First-principles data

With DFT-r2SCAN, we obtain for tetragonal Rh2MoZr3 in P4/mmm an a of 3.320 Å and a c-axis lattice parameter of 9.773 Å.
Calculations on Ge substituting for Si (5-fold site) in LaFeSi2 in Cmcm (1 in 16) with DFT-r2SCAN yield an a of 4.169 Å, a b of 17.19 Å, a c-axis lattice parameter of 4.046 Å, an average distance from the dopant site to its 5 nearest neighbors of 2.404 Å and a volume change per atom of 0.507 %.
Calculations on substitutional Sb on the Se site (next to 1 Cd and 3 Zn) in rhombohedral Zn5Cd2S5Se2 in R3m (25% Sb doping) with DFT-r2SCAN yield an a of 3.951 Å, a c-axis lattice parameter of 69.40 Å, an average distance from the dopant site to its 4 nearest neighbors of 2.680 Å and a volume change per atom of 1.308 %.
With DFT-r2SCAN, we obtain for orthorhombic SnCuPd2 in Pmmm an a of 3.959 Å, a b of 7.860 Å and a c-axis lattice parameter of 7.918 Å. Experimentally, it has a = 3.94 Å (X-ray powder diffraction, on the paper's own axes).
With DFT-r2SCAN, we obtain for tetragonal PdMn7N2 in P4/mmm an a of 3.989 Å and a c-axis lattice parameter of 8.005 Å.
Calculations on hexagonal Ta3TeI7 in P6_3mc with r²SCAN+D3(BJ) yield an a of 7.624 Å and a c-axis lattice parameter of 14.05 Å.
Calculations on corundum-type In2O3 in R-3c with DFT-r2SCAN yield an a of 5.519 Å, a c-axis lattice parameter of 14.59 Å, a volumetric mass density of 7.189 g/cm³, a mean nearest-neighbour distance of 2.134 Å and an average nearest-neighbor distance around In (CN = 6) of 2.198 Å. In the lab, it shows a = 5.483, c = 14.493 Å (powder XRD) and a density of 7.3115 g/cm³ (α, corundum).
With rev-vdW-DF2, we obtain for substitutional Cd on the Sb site (site 1 of 3) in trigonal SbTe in P-3m1 (1 in every 18 substituted) an a of 4.318 Å, a c-axis lattice parameter of 23.75 Å, an average distance from the dopant site to its 6 nearest neighbors of 3.072 Å and a volume change per atom of -0.705 %.
With rVV10, we obtain for substitutional I on the Te site (site 6 of 6) in monoclinic InBi3Te6 in Cm (1 in every 18 substituted) an a of 7.760 Å, a b of 4.452 Å, a c-axis lattice parameter of 20.70 Å, an average distance from the dopant site to its 3 nearest neighbors of 3.209 Å and a volume change per atom of 0.197 %.
With DFT-r2SCAN, we obtain for monoclinic HgAuS in C2/m an a of 6.460 Å, a b of 7.012 Å, a c-axis lattice parameter of 7.312 Å, a volumetric mass density of 9.528 g/cm³ and a mean nearest-neighbour distance of 2.363 Å.
Calculations on a slab cut parallel to the (10-10) plane of Au6Sr2Ba (approximately 7 Å in thickness, {11-20}-oriented with respect to the parent hexagonal axes) with DFT-PBEsol yield an a of 3.896 Å, a b of 8.221 Å, a mean nearest-neighbour distance of 2.900 Å and an out-of-plane distance between the outermost atoms of 4.744 Å.
With DFT-PBEsol, we obtain for trigonal MnFe2 in P-3m1 an a of 3.942 Å, a c-axis lattice parameter of 2.384 Å, a volumetric mass density of 8.622 g/cm³, a mean nearest-neighbour distance of 2.384 Å and an average nearest-neighbor distance around Mn (CN = 8) of 2.406 Å.
Calculations on substitutional Pd on the Rh site in tetragonal Al4RhEuSi2 in P4/mmm (1 in every 4 substituted) with DFT-PBEsol yield an a of 4.157 Å, a c-axis lattice parameter of 8.169 Å, an average distance from the dopant site to its 8 nearest neighbors of 2.528 Å and a volume change per atom of 0.336 %.
With DFT-PBEsol, we obtain for a substitutional Cr atom in body-centered cubic Au (3.12% Cr doping) an a of 3.241 Å, an average distance from the dopant site to its 8 nearest neighbors of 2.779 Å and a volume change per atom of -0.326 %.
Calculations on rhombohedral SnIn2MnO6 in R3 with DFT-PBEsol yield an a of 5.439 Å and a c-axis lattice parameter of 14.40 Å.
With r²SCAN+D3(BJ), we obtain for N substituting for S (site 1 of 3) in HfSnS3Se in P-1 (1 in 12) an a of 3.657 Å, a b of 6.333 Å, a c-axis lattice parameter of 12.53 Å, an average distance from the dopant site to its 3 nearest neighbors of 2.217 Å and a volume change per atom of -1.461 %.